First-principles data

When TiOCl (Pmmn) is measured, a = 3.789 Å (orthorhombic layered, 293 K, powder x-ray diffraction, on the paper's own axes). MS2 predicts that TiOCl (space group Pmmn, orthorhombic) has a lattice constant a of 3.393 angstrom, a lattice parameter b of 3.776 angstrom and a unit cell dimension c of 8.485 angstrom.

Experiment gives PdAg2O2 (Immm) a = 3.008, b = 4.555, c = 9.898 Å (diffraction, on the paper's own axes). r²SCANh gives PdAg₂O₂ (space group Immm, orthorhombic) a lattice constant a of 3.008 angstrom, a lattice parameter b of 4.538 angstrom and a unit cell dimension c of 9.971 angstrom.

Measurements on Ta (Im-3m) find a = 3.303 Å (body-centered cubic, 293 K). r2SCAN gives bcc Ta a lattice constant a of 3.303 angstrom.

In experiments on V2C (Pbcn), a = 4.57, b = 5.742, c = 5.026 Å (diffraction, on the paper's own axes). BEEF-vdW gives V2C (space group Pbcn) a lattice constant a of 4.545 angstrom, a lattice parameter b of 5.746 angstrom and a unit cell dimension c of 5.027 angstrom.

As measured, Rb2O (Fm-3m) has a = 6.74 Å (fluorite, X-ray diffraction). PBE gives antifluorite Rb₂O a lattice constant a of 6.872 angstrom.

When NbB (Cmcm) is measured, a = 3.296, b = 8.722, c = 3.165 Å (polycrystal, 295 K, powder X-ray diffraction, on the paper's own axes). optB88-vdW predicts that CrB-type NbB has a lattice constant a of 3.314 angstrom, a lattice parameter b of 8.764 angstrom and a unit cell dimension c of 3.171 angstrom.

BEEF-vdW gives SmK₃As₂S₈ (space group C2/c, monoclinic) a lattice constant a of 10.628 angstrom, a lattice parameter b of 19.273 angstrom, a unit cell dimension c of 9.022 angstrom and a β angle of 117.13 degrees.

Experiment gives MoPbO4 (I41/a) a = 5.432, c = 12.114 Å (scheelite-type tetragonal, single crystal, 296 K, single-crystal XRD). HSEsol predicts that wulfenite (MoPbO₄) has a lattice constant a of 5.409 angstrom and a unit cell dimension c of 11.934 angstrom.

Measurements on GaZrPd2 (Fm-3m) find a = 6.375 Å (polycrystal, powder XRD). PBE+D3 predicts that GaZrPd₂ (space group Fm3̄m, cubic) has a lattice constant a of 6.379 angstrom.

As measured, Bi2Mg3 (P-3m1) has a = 4.675, c = 7.416 Å (La2O3 type, low-temperature alpha form). RPBE predicts that alpha-Bi₂Mg₃ has a lattice constant a of 4.763 angstrom and a unit cell dimension c of 7.514 angstrom.

Experimentally, Pd3P2S8 (P-3m1) has a = 6.836, c = 7.239 Å (trigonal, single crystal). r2SCAN predicts that Pd₃P₂S₈ (space group P3̄m1, trigonal) has a lattice constant a of 7.057 angstrom and a unit cell dimension c of 7.318 angstrom.

In experiments on Co2Nb (Fd-3m), a = 6.778 Å (293 K, X-ray powder diffraction with Si internal standard). optB88-vdW predicts that C15 Co₂Nb has a lattice constant a of 6.717 angstrom.